Calculated properties

When orthorhombic WTe2 is calculated with DFT (r2SCAN) (remark: without LO-TO splitting), the ω_max(Γ) is 240 cm^-1.

We ran PBEsol, harmonic, on the crystal relaxed again in that on hcp Zn [P6_3/mmc, no. 194] (remark: without LO-TO splitting) and found that its ω_max(Γ) is 158 cm^-1. Measurements on it find a highest zone-centre phonon of 4.57 THz (hcp, 80 K, Γ3+ mode).

We ran revPBE+D3 on rock-salt SrO [Fm-3m] (remark: without LO-TO splitting) and found that its ω_max(Γ) is 206 cm^-1. Experimentally, it has a highest zone-centre phonon of 227 cm⁻¹ (infrared dielectric response).

We ran SCAN on C [Fd-3m] (remark: without LO-TO splitting) and found that its ω_max(Γ) is 1343 cm^-1. Measurements on C (Fd-3m) find a highest zone-centre phonon of 1332 cm⁻¹ (diamond, single crystal, Raman).

When zinc-blende ZnS is calculated with DFT (LDA) (remark: without LO-TO splitting), the ω_max(Γ) is 291 cm^-1. Measurements on it find a highest zone-centre phonon of 276.9 cm⁻¹ (inelastic neutron scattering at room temperature).

When β-Mg2Si is calculated with PET-MAD, harmonic, on a structure that the potential relaxed and DFT didn't (remark: without LO-TO splitting), the ω_max(Γ) is 283 cm^-1. As measured, Mg2Si (Fm-3m) has a highest zone-centre phonon of 267 cm⁻¹ (at 300 K).

When spinel CdCr2O4 [Fd-3m] is calculated with BEEF-vdW (remark: without LO-TO splitting), the ω_max(Γ) is 639 cm^-1. As measured, it has a highest zone-centre phonon of 647 cm⁻¹ (cubic spinel, single crystal, 290 K, Raman scattering).

We ran revPBE+D3 on hcp Mg [P63/mmc] (remark: without LO-TO splitting) and found that its ω_max(Γ) is 290 cm^-1. Measurements on Mg (P63/mmc) find a highest zone-centre phonon of 7.23 THz, or 241 cm⁻¹ (hcp, 290 K, Γ3+ mode, from force-constant fit to measured phonon data).

We ran r2SCANh on brucite Mg(OH)2 [P-3m1] (remark: without LO-TO splitting) and found that its ω_max(Γ) is 3889 cm^-1. Measurements on it find a highest zone-centre phonon of 3698 cm⁻¹ (brucite, powder, FTIR).

We ran BLYP on strontiofluorite (SrF2) (remark: without LO-TO splitting) and found that its ω_max(Γ) is 267 cm^-1. In experiments on it, the highest zone-centre phonon is 383 cm⁻¹ (fluorite, 300 K).

We ran r2SCAN+rVV10, harmonic on Sn4As3 [R-3m, no. 166] (remark: without LO-TO splitting) and found that its ω_max(Γ) is 172 cm^-1. In the lab, Sn4As3 (R3m) shows a highest zone-centre phonon of 178 cm⁻¹ (single crystal, polarized Raman).

We ran PBE+D3 on rock-salt EuTe [Fm-3m, no. 225] (remark: without LO-TO splitting) and found that its ω_max(Γ) is 122 cm^-1. Experiment gives EuTe (Fm-3m) a highest zone-centre phonon of 109.5 cm⁻¹ (film, 5 K, far-infrared transmission).

We ran rev-vdW-DF2 on inverse spinel Fe2MgO4 [Imma, no. 74] (remark: without LO-TO splitting) and found that its ω_max(Γ) is 617 cm^-1.

We ran rVV10 on rock-salt EuSe [Fm-3m, no. 225] (remark: without LO-TO splitting) and found that its ω_max(Γ) is 140 cm^-1. Measurements on it find a zone-centre TO phonon of 127.8 cm⁻¹ (cubic, 300 K, IR measurement).

When Ti2AlC MAX phase [P63/mmc] is calculated with DFT (r2SCAN) (remark: without LO-TO splitting), the ω_max(Γ) is 651 cm^-1.

We ran r2SCAN+D3 on Fe12BaO19 [P6_3/mmc, no. 194] (remark: D3 may have made this false; without LO-TO splitting) and found that its ω_max(Γ) is 694 cm^-1. Measurements on Fe12BaO19 (M-type hexaferrite (magnetoplumbite), P63/mmc) find a highest zone-centre phonon of 720 cm⁻¹ (film, Raman scattering).